H4NBr (space group P-43m) by DFT-LDA => Poisson's ratio (Hill average) 0.284, longitudinal speed of sound in a polycrystal 4.275 km/s, transverse speed of sound in a polycrystal 2.348 km/s, elastic Debye temperature 365.1 K; vs lab value: H4NBr (solid, Pm-3m): Debye temperature 223 K
cubic Laves phase CaAl2 by rev-vdW-DF2 => Poisson's ratio (Hill average) 0.192, longitudinal speed of sound in a polycrystal 6.618 km/s, transverse speed of sound in a polycrystal 4.087 km/s, elastic Debye temperature 483.7 K
Li3VS4 (space group P-43m) by DFT (PBEsol) => Poisson's ratio (Hill average) 0.287, longitudinal speed of sound in a polycrystal 3.562 km/s, transverse speed of sound in a polycrystal 1.946 km/s, elastic Debye temperature 219.4 K
λ-manganese(IV) oxide by DFT (PBEsol) (remark: not the ground state) => Poisson's ratio (Hill average) 0.240, longitudinal speed of sound in a polycrystal 6.737 km/s, transverse speed of sound in a polycrystal 3.939 km/s, elastic Debye temperature 589.2 K
LuB6 (lutetium hexaboride) (space group Pm-3m, No. 221) by BLYP => Poisson's ratio (Hill average) 0.339
Nb4CN3 (space group Pm-3m, No. 221) by DFT (PBE) => Poisson's ratio (Hill average) 0.288, longitudinal speed of sound in a polycrystal 7.936 km/s, transverse speed of sound in a polycrystal 4.327 km/s, elastic Debye temperature 648.1 K
L12 hafnium trialuminide (space group Pm-3m, No. 221) by DFT (PBE) => Poisson's ratio (Hill average) 0.248, longitudinal speed of sound in a polycrystal 5.467 km/s, transverse speed of sound in a polycrystal 3.166 km/s, elastic Debye temperature 406.1 K
zinc-blende CdS (space group F-43m) by DFT (PBE) => Poisson's ratio (Hill average) 0.353, longitudinal speed of sound in a polycrystal 4.088 km/s, transverse speed of sound in a polycrystal 1.947 km/s, elastic Debye temperature 219.7 K; vs lab value: CdS (P63mc): Poisson's ratio 0.364 (isotropic average of measured elastic constants); CdS (hexagonal, point group 6mm, P63mc): transverse speed of sound 1800 m/s, or 1.8 km/s (single crystal, shear mode); CdS (wurtzite, P63mc): longitudinal speed of sound 4.24 km/s, Debye temperature 220 K
BaTaO3 (space group Pm-3m) by DFT (PBEsol) => Poisson's ratio (Hill average) 0.292, longitudinal speed of sound in a polycrystal 6.005 km/s, transverse speed of sound in a polycrystal 3.256 km/s, elastic Debye temperature 454.2 K
Na3LiCl4 (space group P-43m, No. 215) by DFT (PBE) => Poisson's ratio (Hill average) 0.397, longitudinal speed of sound in a polycrystal 3.840 km/s, transverse speed of sound in a polycrystal 1.590 km/s, elastic Debye temperature 176.8 K
Sr2HfPbO6 (space group Fm-3m, No. 225) by DFT (PBEsol) => Poisson's ratio (Hill average) 0.287, longitudinal speed of sound in a polycrystal 5.737 km/s, transverse speed of sound in a polycrystal 3.137 km/s, elastic Debye temperature 428.4 K
CsCl-type CeMg by DFT (PBE) => Poisson's ratio (Hill average) 0.234
AgSn2 (space group Fm-3m) by DFT (PBEsol) => Poisson's ratio (Hill average) 0.472
cubic strontium titanium trioxide by DFT (PBE) => Poisson's ratio (Hill average) 0.231, longitudinal speed of sound in a polycrystal 8.241 km/s, transverse speed of sound in a polycrystal 4.876 km/s, elastic Debye temperature 697.7 K; vs lab value: Poisson's ratio 0.237, longitudinal speed of sound 8.03 km/s (perovskite, isotropic aggregate value), transverse speed of sound 4.77 km/s (perovskite, isotropic aggregate), Debye temperature 515 K (from heat capacity below 9 K, on a single crystal)
Cs3Bi (tricesium bismuthide) (space group Fm-3m, No. 225), lattice parameters set to Rb3Bi values by DFT (PBEsol) => Poisson's ratio (Hill average) 0.319
Li2AgPd (space group Fm-3m) by RPBE => Poisson's ratio (Hill average) 0.363
Ca2Si (dicalcium silicide) (space group Fm-3m, No. 225) by r2SCAN meta-GGA => Poisson's ratio (Hill average) 0.217, longitudinal speed of sound in a polycrystal 6.235 km/s, transverse speed of sound in a polycrystal 3.749 km/s, elastic Debye temperature 394.3 K
CsSnBr3 (caesium tin bromide) (space group Pm-3m, No. 221), lattice parameters set to CsSnI3 values by DFT (PBEsol) => Poisson's ratio (Hill average) 0.202, longitudinal speed of sound in a polycrystal 2.144 km/s, transverse speed of sound in a polycrystal 1.311 km/s, elastic Debye temperature 119.6 K
fluorite-type barium dibromide by DFT (PBEsol) => Poisson's ratio (Hill average) 0.335, longitudinal speed of sound in a polycrystal 3.058 km/s, transverse speed of sound in a polycrystal 1.524 km/s, elastic Debye temperature 153.4 K
cubic perovskite strontium zirconium trioxide by DFT (PBEsol) => Poisson's ratio (Hill average) 0.259, longitudinal speed of sound in a polycrystal 7.385 km/s, transverse speed of sound in a polycrystal 4.211 km/s, elastic Debye temperature 576.4 K; vs lab value: SrZrO3 (Pnma): Poisson's ratio 0.25
NiNbMo2 (space group Fm-3m) by r2SCAN meta-GGA => Poisson's ratio (Hill average) 0.402
cubic tripotassium bismuthide by DFT-LDA => Poisson's ratio (Hill average) 0.276
LiPbH3 (space group Pm-3m, No. 221) by LAK => Poisson's ratio (Hill average) 0.181, longitudinal speed of sound in a polycrystal 3.872 km/s, transverse speed of sound in a polycrystal 2.417 km/s, elastic Debye temperature 353.2 K
MgAg2 (space group Fd-3m, No. 227) by rVV10 => Poisson's ratio (Hill average) 0.363, longitudinal speed of sound in a polycrystal 3.870 km/s, transverse speed of sound in a polycrystal 1.795 km/s, elastic Debye temperature 221.2 K